{"formula": "lithium bismuthate (LiBiO3)", "sg": "R-3, rhombohedral", "xc": "DFT (LDA)", "calculated band gap [eV]": 1.27, "experiment": "LiBiO3 (Pccn): optical gap 1.8 eV (diffuse reflectance)"}
{"formula": "lead(II) zirconate (PbZrO3)", "sg": "Cmcm, orthorhombic", "xc": "DFT-PBEsol", "calculated band gap [eV]": 1.98}
{"formula": "SnSi7", "sg": "Pmm2, orthorhombic", "case": "under 2 GPa pressure", "xc": "DFT (LDA)", "calculated band gap [eV]": 0.15}
{"formula": "zinc telluride (ZnTe)", "sg": "F-43m, cubic", "xc": "GW (G₀W₀@PBEsol)", "calculated band gap [eV]": 1.91, "experiment": "band gap 2.26 eV"}
{"formula": "SnPtS4", "sg": "Imma", "case": "+3% shear strain between [100] and [010]", "xc": "DFT-PBEsol", "calculated band gap [eV]": 0.65}
{"formula": "Hg2SnSe2Te", "sg": "Imm2, orthorhombic", "xc": "DFT-PBE", "calculated band gap [eV]": 0.00}
{"formula": "Ta2NbAsO10", "sg": "Amm2", "xc": "HSE06@PBE", "calculated band gap [eV]": 4.90}
{"formula": "ZrTi2V2N5", "sg": "Immm, orthorhombic", "xc": "WC", "calculated band gap [eV]": 0.00}